DFT results

MoTa₃Hf₄Ge₄ [Pm]
functional: BEEF-vdW
density of states within about 0.4 eV of the Fermi level: 0.407 states/eV per atom
energy of mixing from HfMoGe and HfTaGe in the Pnma structure: -21.76 meV/atom

Ga₃In₂AlPAs₅ [R3]
functional: PET-OMat-S (machine-learned potential)
volume: 25.1 Å³/atom

MnPdO4 [C2/m], sheet, 1 layer
functional: rVV10
remark: not the ground state
ionization energy: 7.86 eV

Sb₄S₃SeTe₂ [R3m]
functional: MACE-MPA-0+D3(BJ) (machine-learned potential)
energy of formation: -0.25 eV/atom

Ta₂CN [P-6m2], (11-20) slab, slab thickness = 4.5 Å
functional: LDA
remark: doubtful
density of states within about 0.2 eV of the Fermi level: 0.724 states/eV per atom

PdCeP [P6₃/mmc]
functional: HSE06
computed band gap: 0.00 eV

CuNiLa₂Ge₄ [C2], gallium on the germanium site (Ga_Ge) (site 2 of 4), 1 of 16 replaced
functional: HSE06
substitution energy: 0.14 eV

L12 Ir₃Hf
functional: TM
volume: 15.1 Å³/atom
experimental value: volume 15.13 Å³/atom (diffraction)

CuMo [P4/mmm], tungsten on the molybdenum site (W_Mo), 1 of 16 replaced
functional: r2SCAN
density of states within about 0.4 eV of the Fermi level: 0.661 states/eV per atom

Sc₂TeSe [P-6m2]
functional: r2SCAN
density of states within about 0.4 eV of the Fermi level: 0.712 states/eV per atom

CoSc₂Si₂ [P4/mbm]
functional: PBEsol
remark: without LO-TO splitting
top optical phonon: 432 cm-1

Pt₂YMgSi₂ [P-3m1], (11-20) slab, slab thickness = 6.3 Å
functional: PBEsol
remark: doubtful
density of states within about 0.2 eV of the Fermi level: 0.601 states/eV per atom

HfSSe [P2₁/m], two-dimensional crystal, 2-layer slab
functional: r2SCAN+D3(BJ)
cleavage energy: 0.34 J/m2

Ga₅In₂Sb₇ [P1], silicon on the indium site (Si_In), 1 of 4 replaced
functional: HSE06
computed gap between filled and empty levels: 0.000 eV

Au6Sn3Bi [Cmc21]
functional: r2SCAN
remark: without LO-TO splitting
top optical phonon: 153 cm-1

Li₃Ba₃SbBi₂ [P-62m]
functional: BEEF-vdW
mean electron mass: 0.26 m_e

Zr2Co12P7 [P-6], Sc substituting for Zr (18-fold site), 1 in 4
functional: MACE-MPA-0 (machine-learned potential)
substitution energy: -0.22 eV

AgPdYMg [F-43m]
functional: PBEsol
elastic constant C44: 20.57 GPa
Poisson's ratio (Hill average): 0.390
longitudinal speed of sound in a polycrystal: 4.029 km/s
transverse speed of sound in a polycrystal: 1.714 km/s
elastic Debye temperature: 214.4 K

AlHgAu₂Sc₄ [C2/m]
functional: PBEsol
density of states within about 0.4 eV of the Fermi level: 0.817 states/eV per atom

CaBa₂SeO₆ [Fm-3m], lanthanum on the calcium site (La_Ca), 1 of 4 replaced
functional: r2SCAN+rVV10
computed widest gap near the Fermi level: 2.006 eV
computed gap between filled and empty levels: 0.000 eV

Y3Rh2Ag [P4/mmm]
functional: PBEsol
volume: 20.6 Å³/atom

GaV₃C₂ [P6₃/mmc], germanium on the gallium site (Ge_Ga), 1 of 8 replaced
functional: HSE06
density of states within about 0.4 eV of the Fermi level: 0.384 states/eV per atom

Cd₄Zn₂S₅Se [P1]
functional: PET-OMAD-S (machine-learned potential)
energy of formation: -0.67 eV/atom

AlPt₆Y₂ [C2/m], (001) slab, slab thickness = 12.0 Å
functional: r2SCAN+SOC
remark: doubtful: it includes the strain energy of another functional's geometry
surface energy: 0.96 J/m2